DFT results

Formula	Symmetry	Case	Theory	Volume [Å³ per atom]	measured
Al$_{2}$O$_{5}$Sn	P$\bar{1}$	-0.8% isotropic strain within the (001) plane	SevenNet-l3i5 (machine-learned potential)	10.8	-
cassiterite (O$_{2}$Sn)	-	-	PET-MAD-S 1.6 (machine-learned potential)	12.1	volume = 11.92 Å³/atom (diffraction)